Simulation summary

r2SCAN gives ThPtGe in P63mc a calculated density of 12.66 g/cm^3, a cohesive energy of 6.37 eV/atom and a density of states at the Fermi energy of 0.218 per eV per atom.
r2SCAN+rVV10 with independent particles and HSE06's gap, where absorption reaches 1 per μm predicts that KSn2Br5 in I4/mcm (remark: by direct transitions alone, 0.27 eV above the indirect gap) has an E(α = 1 μm⁻¹) of 3.24 eV.
When K2SO4 (Pnma) is measured, the static permittivity is 6.4 (295 K, dielectric measurement at 2 MHz). r2SCAN predicts that β-potassium sulphate has a static dielectric constant κ of 6.2.
PBEsol predicts that Rb2Ti3O7 in R-3m has a static dielectric constant κ of 23.7.